HSE06 gives the CsAuC2 (110) surface (space group P4/mmm, No. 123) (10.0 Å thin film) a calculated E_g (direct) of 2.755 eV. HSE06 predicts that Cd2HgS2Se (space group Imm2, No. 44) has a calculated E_g (direct) of 1.150 eV. N12-SX predicts that the Ba2InO3Br (100) surface (space group P4/nmm, No. 129) (6.4 Å thin film) has a calculated E_g (direct) of 2.463 eV. rev-vdW-DF2 predicts that a sheet of MgCdI4 (space group P2/m) (2 layers) has a calculated E_g (direct) of 2.188 eV. HSE06 gives the Ag2ZnIn2S5 (010) surface (space group Cm, No. 8) (6.0 Å thin film) a calculated E_g (direct) of 1.007 eV. HSE06 gives the (001) surface of ScBiO3 (space group P21/c) (15.0 Å film) a calculated E_g (direct) of 4.122 eV. HISS gives the Na3Sr2CaSb2Bi (010) surface (space group Amm2, No. 38) (7.0 Å thin film) a calculated E_g (direct) of 0.759 eV. HSE06 gives the In2GeSTe2 (11-20) surface (space group P3m1, No. 156) (6.2 Å thin film) a calculated E_g (direct) of 0.392 eV. When Sr3SiO (Pnma) is measured, the band gap is 0.84 eV (powder, diffuse reflectance). HSE06 gives Sr3SiO (space group Pnma, No. 62) a calculated E_g (direct) of 0.785 eV. HSE06 predicts that the In4GaAs4Sb (010) surface (space group Cm, No. 8) (4.3 Å thin film) has a calculated E_g (direct) of 2.220 eV. When bulk SiO2 (P42/mnm) is measured, the optical gap is 8.75 eV (single crystal, 290 K, optical absorption threshold). GW (G₀W₀@r2SCAN) gives the (101) surface of alpha-cristobalite SiO2 (space group P41212) (8.2 Å film) a calculated E_g (direct) of 9.308 eV. HSE06 predicts that SrMg2Bi2 (space group C2/m, No. 12) has a calculated E_g (direct) of 0.540 eV. HSE06 predicts that Ca2NbN3 (space group C2/c) has a calculated E_g (direct) of 2.614 eV. HSE06+D3(BJ) gives a 2D form of WMo2S6 (space group Cm, No. 8) (1L) a calculated E_g (direct) of 2.108 eV and a direction-averaged hole mass m_h (harmonic mean) of 0.500 m_0. PBEsol predicts that SrSiAs2O8 (space group C2/m) has a calculated E_g (direct) of 3.540 eV. HSE06 predicts that the Cd3S2Se (10-10) surface (space group P63mc, No. 186) (10.9 Å thin film) has a calculated E_g (direct) of 2.169 eV. HSE06 gives the (100) surface of Hg2ZnS3 (space group Cmc21) (6.0 Å film) a calculated E_g (direct) of 2.517 eV. HSE06 gives the La3NOS2 (100) surface (space group C2/m, No. 12) (7.8 Å thin film) a calculated E_g (direct) of 2.056 eV. LDA predicts that a film with its surfaces parallel to the (100) planes of Mg2TaN3 (~10 Å thick ({11-20} of the parent hexagonal lattice), outermost Mg replaced by Cd) has a calculated E_g (direct) of 2.045 eV. r2SCAN predicts that Cs5CuSb2 (space group R-3m, No. 166) has a calculated E_g (direct) of 1.567 eV. rVV10 predicts that CdI2-type SiS2 has a calculated E_g (direct) of 1.892 eV. HSE06 predicts that the In2ZrCl6 (001) surface (space group C2/m, No. 12) (11.5 Å thin film) has a calculated E_g (direct) of 3.690 eV. HSE06+D3(BJ) gives a 2D form of AgC4N3 (space group Ima2, No. 46) (2L) a calculated E_g (direct) of 4.542 eV and a direction-averaged hole mass m_h (harmonic mean) of 4.264 m_0. When bulk TiO2 (anatase, I41/amd) is measured, the smallest direct gap is 3.98 eV (experiment quoted from earlier work). HSE06 predicts that the baddeleyite TiO2 (010) surface (7.3 Å thin film) has a calculated E_g (direct) of 3.404 eV. LDA predicts that the SrPbSe2 (11-20) surface (space group R-3m, No. 166) (4.4 Å thin film) has a calculated E_g (direct) of 2.429 eV. HSE06 predicts that the (100) surface of Ba2HgSb2 (space group Cmc21) (9.7 Å film) has a calculated E_g (direct) of 1.348 eV. HSE06@PBE predicts that a sheet of SnGeSSe (space group P21/m) (1 layer) has a calculated E_g (direct) of 1.819 eV. HISS gives the (110) surface of AuSnSb2 (space group I-42d) (9.0 Å film) a calculated E_g (direct) of 0.194 eV. r2SCAN+D3(BJ)-ATM+SOC gives SrCuTaS4 (space group P21/m, No. 11) a calculated E_g (direct) of 2.237 eV. HISS predicts that the SrMg2As2 (10-11) surface (space group P-3m1, No. 164) (10.1 Å thin film) has a calculated E_g (direct) of 2.481 eV. optB88-vdW predicts that the (001) surface of InHBr (space group C2/m) (13.4 Å film) has a calculated E_g (direct) of 2.422 eV. HSE06 predicts that the CdHg4Se2Te3 (11-20) surface (space group R3m, No. 160) (6.8 Å thin film) has a calculated E_g (direct) of 1.483 eV.